hybrid DFT (HSE06) predicts that K₂WCl₆ (C2/m) has a max. abs. magnetic moment per W atom (within atomic spheres) of 1.21 μ_B.

In experiments on NiAs2O6 (P-31m), the ordered moment is 2.11 μB (for Ni, neutron powder diffraction). hybrid DFT (HSE06) predicts that NiAs₂O₆ (P3̄1m) has a max. abs. magnetic moment per Ni atom (within atomic spheres) of 1.76 μ_B.

hybrid DFT (HSE06) predicts that MoC₃OS₂Cl₇ (Pc) has a max. abs. magnetic moment per Mo atom (within atomic spheres) of 0.38 μ_B.

hybrid DFT (HSE06) predicts that KNaMn₂Cl₆ (C2/c) has a max. abs. magnetic moment per Mn atom (within atomic spheres) of 4.31 μ_B.

hybrid DFT (HSE06) gives LuMnF₇ (P2₁/m) a max. abs. magnetic moment per Mn atom (within atomic spheres) of 2.49 μ_B.

hybrid DFT (HSE06) gives YCu₂O₄ (C2/c) a max. abs. magnetic moment per Cu atom (within atomic spheres) of 0.70 μ_B.

hybrid DFT (HSE06) predicts that Fr₂WI₆ (Fm3̄m) has a max. abs. magnetic moment per W atom (within atomic spheres) of 1.49 μ_B.

hybrid DFT (HSE06) gives NaTlMoBr₆ (P3̄1c) a max. abs. magnetic moment per Mo atom (within atomic spheres) of 2.11 μ_B and a max. abs. magnetic moment per Tl atom (within atomic spheres) of 0.20 μ_B.